{"formula": "BaMgHfZrO6", "sg": "I-4", "xc": "DFT-r2SCAN", "heat of formation [eV per atom]": -3.4}
{"formula": "TiSe (titanium monoselenide)", "sg": "Pm-3m", "xc": "PW91", "heat of formation [eV per atom]": -0.9, "measured": "TiSe (phase not stated): formation enthalpy = -222 kJ/mol (298.15 K, provisional value, uncertainty 42 kJ/mol, phase homogeneity range uncertain, calorimetry)"}
{"formula": "TaSiC2", "sg": "P-4m2", "xc": "DFT-PBE", "heat of formation [eV per atom]": 0.2}
{"formula": "Cs3Ag3Bi2", "sg": "P-6m2", "xc": "DFT-r2SCAN", "heat of formation [eV per atom]": 0.1}
{"formula": "FeGaGe", "sg": "Fddd", "xc": "DFT-PBE", "heat of formation [eV per atom]": -0.1}
{"formula": "GaAl2BN4", "sg": "Cm", "xc": "DFT-r2SCAN", "remark": "doubtful: it includes the strain energy of another functional's geometry", "heat of formation [eV per atom]": -1.1}
{"formula": "ordered Sc0.4In0.4Al0.2N", "sg": "Cm", "xc": "DFT-PBE", "remark": "doubtful: it includes the strain energy of another functional's geometry", "heat of formation [eV per atom]": -0.8}
{"formula": "In2AlSb3", "sg": "Imm2", "xc": "PBE+D3", "heat of formation [eV per atom]": -0.1}
{"formula": "full-Heusler FeCo2Ge", "xc": "PET-OMat-S (machine-learned potential)", "heat of formation [eV per atom]": -0.2, "measured": "formation enthalpy = -46.39 kJ/mol, or -0.1202 eV/atom (powder, 298 K, high-temperature direct synthesis calorimetry)"}
{"formula": "La2LuScO6", "sg": "P-6m2", "xc": "DFT-PBEsol", "heat of formation [eV per atom]": -3.6}
{"formula": "ordered Cs0.25Rb0.75Cl0.5Br0.5", "sg": "I4/mmm", "xc": "SevenNet-0 (machine-learned potential)", "heat of formation [eV per atom]": -1.9}
{"formula": "AuGa2", "sg": "Fm-3m", "xc": "DFT-PBE", "heat of formation [eV per atom]": -0.2}
{"formula": "Sc3AlO6", "sg": "R32", "xc": "DFT-PBEsol", "heat of formation [eV per atom]": -3.5}
{"formula": "ZnAl", "sg": "R-3m", "xc": "PET-MAD-S 1.6 (machine-learned potential)", "heat of formation [eV per atom]": 0.0}
{"formula": "ordered InTe0.5Se0.5", "sg": "P4/mmm", "xc": "TPSS", "remark": "doubtful: it includes the strain energy of another functional's geometry", "heat of formation [eV per atom]": -0.2}
{"formula": "Nb2PbS", "sg": "Imm2", "xc": "DFT-PBE", "remark": "doubtful: it includes the strain energy of another functional's geometry", "heat of formation [eV per atom]": -0.2}